First-principles data

GGA-PBEsol gives Ir2RhNi in I-4m2, #119 a V/N of 13 Å3/atom.
r²SCAN predicts that SrAgF4 in I4/mcm has a V/N of 15 Å3/atom.
GGA-PBEsol gives BaOsO3 in Pm-3m (at 8 GPa) a V/N of 12 Å3/atom.
HSE gives B-Ta2O5 a V/N of 12 Å3/atom. Measurements on Ta2O5 (Pmmm) find a volume of 12.73 Å³/atom (diffraction).
GGA-PBEsol predicts that MoTi5N6 in P4/mmm, #123 has a V/N of 9 Å3/atom.
LDA gives CaGe3S4 in Pm, #6 a V/N of 20 Å3/atom.
HSE predicts that CsTaO3 in Cmmm, #65 has a V/N of 15 Å3/atom.
r2SCAN+D3(BJ)-ATM predicts that gamma-TiCu has a V/N of 14 Å3/atom. Experiment gives it a volume of 14.22 Å³/atom (diffraction).
HSE gives AgCu2AsS4 in Pmn21 a V/N of 20 Å3/atom.
GFN1-xTB (tight binding) gives Ge2Si in Imma, #74 a V/N of 23 Å3/atom.
GGA-PBEsol predicts that famatinite (Cu3SbS4) (+2% strain applied along the [100] axis) has a V/N of 19 Å3/atom. Experimentally, unstrained Cu3SbS4 (I-42m) has a volume of 19.49 Å³/atom (diffraction).
r2SCAN+D4 predicts that B2NP in Pmn21, #31 has a V/N of 9 Å3/atom.